| Formula | Symmetry | System | Functional | Result | experiment |
|---|---|---|---|---|---|
| BaPbSn2O6 | P4/mmm | - | r2SCAN meta-GGA | calculated band gap 1.90 eV | - |
| GaSe (gallium(II) selenide) | - | two-dimensional crystal, two layers, turned 180°, Se over Se | PBE+D3(BJ) | binding energy of the two layers 0.195 J/m² | - |
| BiSbTe3 | - | two-dimensional crystal, two layers, parallel, Te over Te | DFT-LDA | ionization energy 5.16 eV | - |
| InMnNiCu | P4/mmm, tetragonal | 2 + 2 superlattice | DFT (PBEsol) | net magnetic moment 0.99 μB/atom | - |
| Ni2GeSi | Pmn21, orthorhombic | - | DFT (PBEsol) | density of states within about 0.4 eV of the Fermi level 0.316 states/eV per atom | - |
| Ti2ZrHfSi2Ge2 | Pm, monoclinic | 2 + 2 superlattice | r2SCAN meta-GGA | formation energy -0.78 eV/atom | - |
| NiRu2 | P-3m1, trigonal | - | DFT (PBEsol) | formation energy 0.15 eV/atom | - |
| NiPdSeTe | P3m1, trigonal | - | DFT (PBEsol) | formation energy -0.19 eV/atom | - |
| AgAl | Pmma, orthorhombic | 3 + 3 superlattice | DFT (PBEsol) | volume 16.3 Å³/atom | AgAl (R-3m): volume = 17.18 Å³/atom (diffraction) |
| Bi2AuAgBa2 | P-6m2, hexagonal | 1 + 1 superlattice | revPBE | density of states within about 0.4 eV of the Fermi level 0.104 states/eV per atom | - |
| Ge2SnSiO8 | P1 | 2 + 2 superlattice | DFT (PBEsol) | density 3.754 g/cm³; mean distance to the nearest neighbour 1.741 Å; lattice constant a 4.971 Å; lattice constant b 7.347 Å; lattice constant c 10.18 Å; mean distance from Si to its 4 nearest neighbours 1.642 Å | - |
| wurtzite aluminum arsenide | P63mc, hexagonal | - | GFN1-xTB (tight binding) | volume 21.7 Å³/atom | AlAs (F-43m): volume = 22.67 Å³/atom (diffraction) |